DFT results

Calculations on rhombohedral In1 N1 Zr2 in R-3m with r2SCAN meta-GGA yield a net magnetic moment μ of 0.00 μB per atom.
Measurements on Cu3NbS4 (P-43m) find a thermal conductivity of 2.71 W/(m K) (polycrystal, 323 K, laser flash). With Slack's formula on r2SCAN+rVV10's elastic constants, we obtain for sulvanite Cu3NbS4 in P-43m a κL (Slack, 300 K) of 5.5 W/mK.
With a hydrogen-like model (on r2SCAN's band mass), we obtain for antimony replacing titanium in rhombohedral Mg1 N2 Ti1 in R-3m (remark: a hydrogen-like estimate) a donor level below the CBM of 0.00 eV and a depth ΔE of the deepest defect level from the closer of Ec and Ev of 0.00 eV.
Calculations on pyrochlore Y2Mn2O7 with HSE06, on the structure from r2SCAN, of the electrons alone, at long wavelengths yield a birefringence Δn of 0.000 and a refractive index of 2.470.
With HSE06 hybrid DFT, we obtain for orthorhombic Mo7 Nb8 O32 Sb1 in Fmm2 a mean atomic volume of 12.0 Å³ per atom.
Calculations on Mg3Si4O10(O2) in Cc with a fit to the RPA's screening (on r2SCAN's bands) yield a range-separation parameter of 1.39 Å⁻¹.
In the lab, AuSn4 (phase not stated) shows a formation enthalpy of -9.25 kcal/mol (298.15 K). Calculations on η-AuSn4 in Ccce with the RPA on formation and cohesion (on r2SCAN's orbitals) (remark: from white Sn) yield a formation energy E_f at the RPA level of -0.07 eV atom⁻¹.
With r2SCAN+rVV10, we obtain for an orthorhombic Ga2 S4 Sr1(011) slab in Cccm an EA (semi-local DFT) of 3.58 eV and an ionisation energy I at the semilocal level of 6.66 eV.
Calculations on a hexagonal Ga3 O9 Sc1 Y2(21-30) slab in P6_3cm with r2SCAN meta-GGA yield a surface energy σ of 1.06 J m-2.
Calculations on tetragonal Cu1 Ga1 Se3 Zn1 in I-42d with r2SCAN+rVV10 yield a net magnetic moment μ of 0.00 μB per atom.
Calculations on an orthorhombic Ca2 In1(210) slab in Pnma with r2SCAN+rVV10 yield a surface energy σ of 0.75 J m-2.
Calculations on a tetragonal B4 Ca1(201) slab in P4/mbm with r2SCAN+rVV10 yield a surface energy σ of 2.04 J m-2.
Calculations on triclinic Ca1 Mo4 Na3 O16 Tb1 in P-1 with r2SCAN meta-GGA (remark: 4f moments left out) yield a net magnetic moment μ of 0.00 μB per atom.
With derived from HSE06, and from the study of self-trapping (r2SCAN, with the carrier's self-interaction removed), with any spin-orbit correction, we obtain for orthorhombic Rb2 S4 Zn3 in Ibam a calculated bandgap with any SOC correction, minus the depth of the hole polaron level of 2.91 eV.
Calculations on a neutral La vacancy in La4Rh3Si in Pmm2 (La-rich) with r2SCAN meta-GGA yield an E_form of 1.50 eV.
With r2SCAN+rVV10, we obtain for Ba2TeF2 in I4/mmm a ρ of 5.54 g/cm³, an energy relative to competing phases of -21 meV/atom and an E_coh per atom of 5.15 eV atom⁻¹.
With r2SCAN meta-GGA, we obtain for a rhombohedral Ag3 Te3 Y1(01-12) slab in R-3 a surface energy σ of 0.36 J m-2.
Calculations on monoclinic Ge1 S3 Si1 in P2_1/c with r2SCAN+rVV10 yield a hydrogenic donor ionization energy ED of 91.6 meV, an effective donor Bohr radius aD of 7.8 Å and a static dielectric constant for point-charge screening of 10.3.
With r2SCAN+rVV10, we obtain for orthorhombic Ca1 Ga2 S4 in Cccm an E_f of -1.31 eV atom⁻¹.
With r2SCAN+rVV10, we obtain for an orthorhombic Bi1 Sc1 Se3(001) slab in Pnma a surface energy σ of 0.25 J m-2.
Calculations on monoclinic Ca2 O8 Sn3 in C2/m with HSE06 hybrid DFT yield a calculated bandgap of 4.31 eV.
With r2SCAN meta-GGA, we obtain for cubic Ca1 Cu3 Mn2 O12 Ru2 in Pn-3 a mean atomic volume of 9.8 Å³ per atom.
Calculations on tetragonal Al1 Ge7 Ti4 in I-4m2 with r2SCAN meta-GGA yield a ρ of 6.32 g/cm³, an energy relative to competing phases of 9 meV/atom, an E_coh per atom of 4.57 eV atom⁻¹ and a total density of states (TDOS) at EF of 0.22 per eV per atom.
Calculations on hexagonal Cu2 Li1 Sn1 in P6_3/mmc with r2SCAN meta-GGA yield a mean formation energy of a set of vacancies of 0.74 eV.
When FeNbO4 (P2/c) is measured, the volume is 10.82 Å³/atom (diffraction). With r2SCAN meta-GGA, we obtain for FeNbO4 in I41md a mean atomic volume of 11.1 Å³ per atom.
With r2SCAN meta-GGA, we obtain for triclinic Ga1 Ir2 O24 Sr7 Ti6 in P1 a maximum magnetic moment on an individual atom of 0.28 μ_B, a μ0M of 0.00 T and a ferromagnetic stabilization energy relative to the lowest competing magnetic order of -15 meV per magnetic atom.
With r2SCAN meta-GGA, we obtain for a FeB-type YCu(012) slab a surface energy σ of 1.28 J m-2.
Calculations on Ta3Ni4 in I4/mmm with r2SCAN meta-GGA yield a net magnetic moment μ of 0.00 μB per atom.
Calculations on a monoclinic As3 Bi4 Te1(001) slab in Pm with r2SCAN+rVV10 yield a surface energy σ of 0.35 J m-2.
With r2SCAN meta-GGA, we obtain for Fe2Co3Si in P-3m1 a calculated bandgap of 0.00 eV.
With DFT (PBEsol), we obtain for orthorhombic C3 Ta1 Ti2 in Pnma a net magnetic moment μ of 0.00 μB per atom.
With r2SCAN meta-GGA, we obtain for tetragonal Cu2 Lu1 Si2 in I4/mmm a ρ of 7.92 g/cm³, an energy relative to competing phases of -77 meV/atom, an E_coh per atom of 4.86 eV atom⁻¹ and a total density of states (TDOS) at EF of 0.19 per eV per atom.